Simulation summary

Calculations on the CuPt3Sc3Ge2(10-10) surface [No. 189] (film thickness 22.7 Å) with r2SCAN yield an average DOS within approximately ±0.2 eV of the Fermi level of 0.525 states/eV per atom.
Calculations on AlCr4V [No. 216] with HSE06 yield an average DOS within approximately ±0.4 eV of the Fermi level of 0.330 states/eV per atom.
With MACE-MPA-0 (machine-learned potential), we obtain for the AuIr2Y3Mg3(10-10) surface [No. 189] (film thickness 19.1 Å) a surface energy σ of 1.11 J m⁻².
With HSE06, we obtain for a neutral La vacancy (V_La) in Ga5RhLa [No. 123] (cell size N_atoms = 28) an average DOS within approximately ±0.4 eV of the Fermi level of 0.309 states/eV per atom.
With HSE06, we obtain for Ge substituting for Se in 1T-SnSe2 [P-3m1] (1 in 18) (remark: doubtful: it includes the strain energy of another functional's geometry) a substitution energy E_sub of 3.24 eV.
Calculations on Zr2La2GeO9 [No. 12] with SevenNet-0 (machine-learned potential) yield an E_form of -3.08 eV per atom.
Calculations on neutral B in an interstitial position (B_i) in NiAuSb [No. 216] (supercell size: 24 atoms, reference: pure elements) with SCAN+rVV10 (remark: doubtful: it includes the strain energy of another functional's geometry) yield a formation energy of 1.69 eV.
Calculations on Mn3As [No. 11] with r2SCAN+rVV10 (remark: doubtful: the run may have ended in a false, metastable or unconverged electronic or spin state) yield an average DOS within approximately ±0.4 eV of the Fermi level of 0.541 states/eV per atom and a near-E_F spin polarization of -37.13 %.
With HSE06, we obtain for Au6Ba2Ge3 [No. 157] an average DOS within approximately ±0.4 eV of the Fermi level of 0.362 states/eV per atom.
Calculations on a N atom occupying a C lattice site (N_C) in AlGaTa4C2 [No. 187] (1/8 substitution) with r2SCAN+D3(BJ)-ATM+SOC (remark: doubtful: it includes the strain energy of another functional's geometry) yield a substitution energy E_sub of -0.35 eV.
With PBEsol, we obtain for Ag substituting for Mo (site 2 of 3) in Nb2W2Mo3C7 [P3m1] (11.1% Ag) an average DOS within approximately ±0.4 eV of the Fermi level of 0.378 states/eV per atom.
With PBEsol, we obtain for a Mg atom occupying a Ba lattice site (Mg_Ba) in cubic barium zirconate (1/8 substitution) (remark: doubtful: the result may have an error that comes from the set-up or the analysis) an average distance from the dopant site to its 12 nearest neighbors of 2.842 Å.
Calculations on KCl2 [No. 12] with MACE-MPA-0 (machine-learned potential) yield an E_form of -1.46 eV per atom.
With LDA, we obtain for a Pd atom occupying an Al lattice site (Pd_Al) in B1 aluminum nitride (1/27 substitution) a total spin magnetic moment of the cell of 0.999 μB and a largest local magnetic moment (spin contribution) of 0.484 μB.
With optB88-vdW, we obtain for the Al6Cu2Ru(10-11) surface [No. 164] (film thickness 9.9 Å) an average DOS within approximately ±0.2 eV of the Fermi level of 0.492 states/eV per atom.
Calculations on Cu2Co3 [No. 166] with MEAM (force field) yield a G_VRH of 68.93 GPa, a VRH-averaged elastic modulus E of 185.0 GPa, an elastic constant C11 of 305.0 GPa, an elastic constant C12 of 146.9 GPa, an elastic constant C13 of 141.3 GPa and an elastic constant C33 of 285.2 GPa.
Calculations on In2PdHf6 [No. 189] with r2SCAN+SOC yield an average DOS within approximately ±0.4 eV of the Fermi level of 0.853 states/eV per atom.
With RS-DDH, we obtain for Cd substituting for Ga (site 2 of 2) in Ga3BP4 [P-4m2] (1 in 12) a computed widest gap in the density of states around E_F of 0.648 eV and a computed HOMO-LUMO gap of 0.000 eV.
Calculations on Nb2Te3 [P21/m] with HISS yield a computed E_g of 0.00 eV.
Calculations on the ZnZr3N(110) surface [No. 63] (film thickness 9.5 Å) with HSEsol yield an average DOS within approximately ±0.2 eV of the Fermi level of 0.615 states/eV per atom.
With PBEsol, we obtain for TlAg2AsS4 [No. 23] (remark: without LO-TO splitting) a top zone-centre optical mode of 383 cm^-1.
With HISS, we obtain for SnAu5 [No. 155] an average DOS within approximately ±0.4 eV of the Fermi level of 0.231 states/eV per atom.
In experiments on DyNbO4 (C2/c), the band gap is 4.9 eV (monoclinic fergusonite, powder, 300 K, diffuse reflectance). With HISS, we obtain for DyNbO4 [C2/c] a computed E_g of 5.90 eV.
With r2SCAN, we obtain for a neutral Ta vacancy (V_Ta) (site 1 of 2) in ordered Ta0.6Nb0.4C [No. 71] (supercell size: 50 atoms, reference: pure elements) a formation energy of 3.85 eV.
With r2SCAN, we obtain for AlZn [No. 129] (remark: doubtful) an average DOS within approximately ±0.4 eV of the Fermi level of 0.321 states/eV per atom.
With PET-MAD-S 1.6 (machine-learned potential), we obtain for an In atom occupying a Zn lattice site (In_Zn) (site 1 of 3) in GaZn4Au3La2 [No. 115] (1/16 substitution) a substitution energy E_sub of -0.05 eV.
Calculations on a Cl atom occupying a Se lattice site (Cl_Se) (site 3 of 3) in Sc5TeSe5 [No. 2] (1/15 substitution) with r2SCAN yield a substitution energy E_sub of 0.44 eV.
With PBEsol, we obtain for the GaZnIrTi(110) surface [No. 216] (film thickness 8.6 Å) a surface energy σ of 1.72 J m⁻².
Calculations on Zn3TlInSe6 [R3] with r2SCAN yield an excess enthalpy over a mechanical mixture of R3 Zn3In2Se6 and R3 Zn3Tl2Se6 of 0.186 meV atom⁻¹.
Calculations on GaAlGe2Se2 [No. 10] with r2SCAN+rVV10 (remark: doubtful) yield a CBM effective mass of 0.15 m0.
Calculations on the (110) surface of Fe5Pt3PdNi [P4mm] (3.8 Å film) with HSE06 yield a computed E_g of 0.00 eV.
Calculations on a (10-10) film of Ga2Pd2ScLa (≈12 Å thick, Ga → In substitution at the outermost Ga sites) with optPBE-vdW yield an average DOS within approximately ±0.2 eV of the Fermi level of 0.788 states/eV per atom.